First-principles data

LDA predicts that Mn$_{4}$Co$_{3}$Pt intermetallic [P4/mmm] (on the lattice of Mn4Co3Ni) has an electronic DOS in a window of about ±0.2 eV centered on the Fermi energy of 1.133 states/eV per atom, a spin polarisation near the Fermi level of 29.39 %, a maximum atom-resolved spin moment of 2.907 μ_B, a magnetocrystalline anisotropy energy (positive for an easy axis) of 0.216 meV atom⁻¹, a uniaxial magnetocrystalline anisotropy constant K$_{u}$ (positive for easy axis) of 3.192 MJ/m³ and an orbital magnetic moment of the most magnetic element of 0.020 μ_B. r2SCAN gives NbMoSi3C5 [P3m1] an electronic DOS in a window of about ±0.2 eV centered on the Fermi energy of 0.341 states/eV per atom. SG4 gives the barium bismuth sulfide Ba$_{4}$Bi$_{2}$S [I4/mmm] (at 1.5 GPa) an electron effective mass m* of 0.34 m_0. HSEsol predicts that D0a Ni$_{3}$Mo (+1.6% biaxial strain in the (001) plane) has a mean atomic volume of 11.3 A^3/atom. Experimentally, unstrained Ni3Mo (Pmmn) has a volume of 11.90 Å³/atom (diffraction). DD-r2SCANH gives BiSbO4 [Cmmm] a photon energy at which the absorption coefficient reaches 10 μm⁻¹ of 3.562 eV, a reflectivity at 589 nm of 15.69 %, an index of refraction n for 589 nm light of 2.312, an extinction coefficient κ (λ = 589 nm) of 0.000, an index of refraction n for 193 nm light of 2.157 and an extinction coefficient κ (λ = 193 nm) of 0.784. WC gives CaAu$_{4}$In$_{2}$ intermetallic [I4/mmm] an electronic DOS in a window of about ±0.2 eV centered on the Fermi energy of 0.283 states/eV per atom. Stillinger-Weber (force field) predicts that CdHg$_{2}$STe$_{2}$ [I-4m2] has a single-crystal elastic constant C44 of 22.51 GPa, a Poisson's ratio ν$_{H}$ in the Hill approximation of 0.334, a longitudinal acoustic velocity (polycrystalline average) of 3.194 km/s, a v$_{t}$ (polycrystal) of 1.596 km/s and a θ$_{D}$^el of 170.3 K. MGGAC predicts that the magnesium sodium tin telluride MgNa$_{2}$SnTe$_{4}$ [I-4] has a m$_{h}$* (harmonic average over directions) of 0.648 m_0.